First-principles data

| crystal | symmetry | system | functional | remark | calculated Eg (direct) [eV] | observed |
|---|---|---|---|---|---|---|
| BN | F-43m | (110) surface, 16.7 Å film | DFT-LDA | - | 2.889 | BN (hexagonal (h-BN), P63/mmc): smallest direct gap 6.4 eV (film, 300 K, photocurrent spectroscopy) |
| hexagonal molybdenum(IV) telluride | - | 2D slab, 1 layer | HSE06@PBE | - | 1.671 | bulk MoTe2 (P63/mmc): smallest direct gap 1.03 eV (room-temperature photoluminescence) |
| rhombohedral GeSb2Se4 | R3m | 2D slab, 1 layer | r2SCAN+rVV10 | doubtful | 0.504 | - |
| layered hexagonal aluminium nitride(10-10) surface | - | 5.7 Å film | DFT (PBE) | - | 1.797 | AlN (F-43m): smallest direct gap 5.93 eV (film, spectroscopic ellipsometry) |
| rhombohedral rhodium(III) fluoride(11-20) surface | R-3c | 4.9 Å film | DFT (PBEsol) | - | 0.210 | - |
| monoclinic Bi4Sb2Te9 | C2/m | 2D slab, 2 layers | PBE+D3(BJ) | - | 0.517 | - |
| rhombohedral dirubidium oxide(11-20) surface | R-3m | 10.7 Å film | DFT (r2SCAN) | - | 0.574 | - |
| tetragonal tin(IV) sulfide(110) surface | I-42d | 6.5 Å film | PBE0@PBE | - | 3.446 | bulk SnS2 (CdI2 type (C6), P-3m1): smallest direct gap 2.88 eV (direct transition, optical absorption) |